First-principles data

| formula | symmetry | case | expt. | functional | result |
|---|---|---|---|---|---|
| Cs2ZnPo2 | P-1 | - | - | HSE | calculated band gap 1.9 eV |
| BaSrZnAs2 | Cmc21 | on the lattice of BaSrZnP2 | - | HSE | calculated band gap 1.2 eV |
| MgAgAl4 | C2/m | - | - | MS2 | calculated band gap 0.0 eV |
| MgMoO4 | I4_1/amd | - | MgMoO4 (C2/m): optical gap 4.97 eV (the energy at which the edge's Urbach tails converge, from 100 to 500 K, by optical absorption, on a single crystal) | HSE | calculated smallest direct gap 5.197 eV |
| ordered AlP0.25As0.75 | I-42m | - | - | r²SCAN | hole mass (harmonic mean over directions) 0.291 m_e; shear modulus (Hill average) 46.86 GPa; Young's modulus (Hill average) 117.6 GPa; elastic constant C11 122.5 GPa; elastic constant C12 58.72 GPa |
| ordered Sc4ZrZn0.5Hg0.5 | I4/mmm | +2% uniaxial strain parallel to [110] | - | GGA-PBEsol | density of states within about 0.4 eV of the Fermi level 1.370 states/eV per atom; energy relative to the unstrained cell 1.941 meV/atom; uniaxial stress, positive in tension 1.330 GPa |
| ordered BaMgSe0.5S1.5 | Pmm2 | -1% uniaxial strain parallel to [001] | - | HSE | calculated band gap 3.1 eV |
| Ra2YPO6 | Fm-3m | - | - | r²SCAN | elastic Debye temperature 460.3 K |
| Cs2HgSnSe4 | I-4 | - | - | GGA-PBEsol | formation energy -0.7 eV/atom |
| AuGaSe2 | C2 | - | - | GGA-PBEsol | density 7.638 g/cm³; mean distance to the nearest neighbour 2.424 Å; lattice constant a 4.954 Å; lattice constant b 6.010 Å; lattice constant c 6.209 Å; β of the conventional cell 92.86 ° |
| ScInN2 | R-3m | - | - | GGA-PBEsol | calculated band gap 1.0 eV |
| ZrCoZnIn | F-43m | - | - | optB88-vdW | calculated band gap 0.0 eV |